A (110)-oriented surface of Rb2Se3 [Cmc21, #36] (12.5 Å thin film) was studied in DFT-PBEsol, where its γ_surf equals 0.2 J m-2.

Within DFT-HSE06, a neutral monovacancy (VGe) in Ge [P-3m1, #164] (36-atom simulation cell, +1.5% equibiaxial strain parallel to (0001)) is found to have a total spin moment m_s of the cell of 0.000 μ_B and a highest spin magnetic moment among all atomic sites of 0.000 μ_B.

A (110)-oriented surface of CdO [F-43m, #216] (5.4 Å thin film) was studied in DFT-HSE06, where its IP equals 6.4 eV.

A neutral O vacancy (3-fold site) in M-YTaO4 [C2/c] (24-atom cell) was studied in DFT-PBE, where its largest host-atom relaxation distance equals 0.268 Å.

Within RPBE+D3, a (0001)-oriented surface of β-Si3N4 (7.2 Å thin film) is found to have an IP of 5.4 eV.

HfNb3C4 [R-3m] was studied in DFT-r2SCAN, where its DOS near E_F (about ±0.4 eV) equals 0.303 states/eV per atom.

Al replacing Mg (AlMg) (site 3 of 3) in ZnMg5O6 [C2/m, #12] (substitution level 1/10) was studied in DFT-PBEsol, where its substitution energy E_sub equals 2.1 eV.

The (11-20) surface of Li3Sb [P63/mmc] (4.6 Å film) was studied in DFT-PBE, where its CBM depth below vacuum equals 2.3 eV. In the lab, Li3Sb (hexagonal, P63/mmc) shows an electron affinity of 2.9 eV (n-type).

Within WC, a (010) film of ZrSi (slab thickness of about 8 Å) is found to have a DOS near E_F (about ±0.2 eV) of 0.469 states/eV per atom.

A (11-20)-oriented surface of Nb2LiKSe4 [P-3m1, #164] (7.0 Å thin film) was studied in DFT-PBE, where its CBM depth below vacuum equals 3.1 eV.

The neutral Se self-interstitial (Se_{i}) in ordered GaTe0.5Se0.5 [P-6m2, #187] (supercell size: 32 atoms) was studied in HSE06@PBE, where its calculated largest eigenvalue gap in the neighborhood of the Fermi level equals 0.737 eV and its calculated highest occupied to lowest unoccupied eigenvalue gap equals 0.737 eV. When GaTe0.5Se0.5 (alloy, monoclinic, C2/m) is measured, the band gap is 1.8 eV (nanostructure, photoluminescence).

rock-salt MgSe [Fm-3m] was studied in DFT-r2SCAN, where its directionally averaged hole effective mass (harmonic mean) equals 0.401 m_0, its Hill-averaged shear modulus G_H equals 47.03 GPa, its Hill Young's modulus E_H equals 114.4 GPa, its C11 equals 126.2 GPa, its C12 equals 37.66 GPa and its C44 equals 48.94 GPa.

Within r2SCAN+D4, ordered AlS0.5Se0.5 [P-6m2, #187] is found to have a mean high-frequency relative permittivity of 5.569.

Within DFT-PBE, a (110)-oriented surface of β′-AgMg (7.0 Å thin film) is found to have a DOS near E_F (about ±0.2 eV) of 0.455 states/eV per atom.

A (010)-oriented surface of TiSi [Cmmm, #65] (4.1 Å thin film) was studied in WC (remark: doubtful: it includes the strain energy of another functional's geometry), where its γ_surf equals 1.3 J m-2.

Within DFT-PBEsol, Pb replacing Al (PbAl) (next to 4 Al and 10 Li) in Al4Li5 [P-3m1, #164] (substitution level 1/16) is found to have a DOS near E_F (about ±0.4 eV) of 0.173 states/eV per atom.